Mn3Al5 (space group Cmmm), -1.5% biaxial strain in the (001) plane by PBEsol+DMFT => largest persistent d-electron local moment in the paramagnet 2.221 μB, instantaneous d-shell moment (maximum over sites) 2.726 μB
MgErCu2 (space group Fm-3m) by GGA-PBEsol (remark: not the ground state) => ρ 7.495 g cm⁻³, avg. NN distance r_NN 2.841 Å, lattice parameter a 6.561 Å, avg. NN distance at the Er site (8 neighbors) 2.841 Å
Hf2PdSb3 (space group P-4m2) by HSE06 => computed E_g 0.00 eV
C6H4ClNO2 (space group P-1), 4.5 GPa by r2SCAN+rVV10 => conduction-band effective mass 1.07 mₑ
LaAgAuGa2 (space group P4/nmm) by r²SCAN => electronic density of states near the Fermi level (within about 0.2 eV) 0.531 states/eV per atom
C6H3I3 (space group P212121), 1.5 GPa by HSE06+D3 => computed minimum vertical band gap 3.954 eV
RuIr2AgCu4 (space group R-3m) by SevenNet-0 (machine-learned potential) => cell volume per atom 13.5 Å³ per atom
WSe2 (tungsten diselenide) (space group P-6m2), 4 GPa by r²SCAN => computed minimum vertical band gap 1.916 eV; vs lab value: WSe2 (P63/mmc) at ambient pressure: smallest direct gap 1.62 eV (300 K, piezoreflectance)
Ag2WBr6 (space group R-3), biaxial ε_∥ = +0.75%, (0001) plane by r2SCAN+rVV10 => lattice parameter a 6.957 Å, length of lattice vector c 17.37 Å, ρ 6.015 g cm⁻³, avg. NN distance r_NN 2.578 Å, shortest Br nearest-neighbour distance 2.522 Å, longest Br bond length in the first coordination shell 3.005 Å
BaCaRuAlO6 (space group F-43m) by HSE06 (remark: not the ground state) => largest on-site spin moment 1.768 μB
WO3 (tungsten trioxide) (space group P-421m), uniaxial strain ε = -1.6% along [001] by M06-SX => computed E_g 3.21 eV; vs lab value: unstrained WO3 (P21/c): band gap 2.8 eV (approximate)
Ba4Mg3Zn (space group P4/mmm) by r2SCAN+SOC => formation energy per atom -0.08 eV per atom
Rh2I5Br (space group Cm) by r²SCAN => conduction-band effective mass 0.89 mₑ
ScHfIrCo (space group F-43m) by vdW-DF => electronic density of states near the Fermi level (within about 0.2 eV) 0.615 states/eV per atom, ⟨v_F⟩ 3.723 10⁵ m/s, spin polarization P close to the Fermi level 7.10 %, largest on-site spin moment 0.860 μB
Fe5Co2Pt (space group R3m), biaxial ε_∥ = +4.5%, (0001) plane by GGA-PBEsol => total magnetic moment per atom 2.20 μB/atom
IrMoO5 (space group Amm2), 8 GPa by PBEsol+DMFT => largest persistent d-electron local moment in the paramagnet 0.057 μB, instantaneous d-shell moment (maximum over sites) 1.579 μB, quasi-particle mass in units of the bare band mass 1.033
HfSnPt2Se8 (space group P2/m), biaxial ε_∥ = -1.5%, (001) plane by r2SCAN+rVV10 => lattice parameter a 6.294 Å, b lattice parameter 3.706 Å, length of lattice vector c 12.09 Å, ρ 7.766 g cm⁻³, avg. NN distance r_NN 2.551 Å, shortest Sn nearest-neighbour distance 2.630 Å
C2H6Hg (space group P21/c) by SCAN+rVV10 (remark: doubtful) => harmonic mean of the directional hole effective masses 2.112 mₑ
CsRbAgBi (space group P21/m) by HSE06 => ρ 5.181 g cm⁻³, avg. NN distance r_NN 3.336 Å, lattice parameter a 6.943 Å, b lattice parameter 6.833 Å, length of lattice vector c 7.540 Å, lattice angle β of the conventional cell 106.4 °
MoPt2Se5Te (space group Cm) by BEEF-vdW (remark: doubtful: it includes the strain energy of another functional's geometry) => formation energy per atom -0.25 eV per atom
AlInN2 (space group P21/m) by rev-vdW-DF2 => electronic density of states near the Fermi level (within about 0.2 eV) 0.201 states/eV per atom
TiMo3As8 (space group Pm) by PET-MAD-S 1.6 (machine-learned potential) (remark: without LO-TO splitting) => highest-frequency Γ mode without LO–TO splitting 284 cm⁻¹
Hf3ZrCN2 (space group R3m), uniaxial strain ε = +4.5% along [11-20] by GGA-PBEsol => electronic density of states near the Fermi level (within about 0.2 eV) 0.407 states/eV per atom, strain energy 19.81 meV per atom, axial stress under uniaxial loading (tensile positive) 12.32 GPa
antiperovskite Ba3SnO (space group Pm-3m), biaxial ε_∥ = -1.5%, (001) plane by BLYP => cell volume per atom 34.1 Å³ per atom; vs lab value: unstrained Ba3SnO (Pm-3m): volume 32.34 Å³/atom (diffraction)